First-principles data

| compound | space group | system | theory | remark | result | experiment |
|---|---|---|---|---|---|---|
| Re3Pt12Cu | No. 123 | - | r2SCAN | - | elastic constant C33 373.7 GPa; elastic constant C44 125.0 GPa; Poisson's ratio (Hill average) 0.343; longitudinal speed of sound in a polycrystal 4.511 km/s; transverse speed of sound in a polycrystal 2.207 km/s; elastic Debye temperature 300.0 K | - |
| NbW6Al | No. 166 | - | PET-OMat-S (machine-learned potential) | - | elastic constant C44 79.94 GPa; Poisson's ratio (Hill average) 0.336; longitudinal speed of sound in a polycrystal 4.901 km/s; transverse speed of sound in a polycrystal 2.433 km/s; elastic Debye temperature 321.0 K | - |
| α-As2Te3 | C2/m | +3% uniaxial strain along [001] | r2SCAN+D3(BJ) | - | volume 29.6 Å³ per atom | unstrained As2Te3 (C2/m): volume = 28.25 Å³/atom (diffraction) |
| SrAg2SnS4 | No. 23 | under uniaxial strain of -1.6% in the [010] direction | MS0 | - | calculated band gap 0.57 eV | - |
| CsKCa2Sb2 | P4mm | - | LDA+SOC | - | volume 38.0 Å³ per atom | - |
| Mn4FeIr3 | I4/mmm | - | MACE-MPA-0 (machine-learned potential) | - | volume 13.6 Å³ per atom | - |
| Ba2SrLu4O9 | R32 | at 20 GPa | PBEsol | doubtful | electron effective mass 2.51 electron masses | - |
| Hg4SeSTe2 | No. 82 | - | Stillinger-Weber (force field) | - | lowest optical phonon at the zone centre (negative if imaginary) 55.24 cm⁻¹ | - |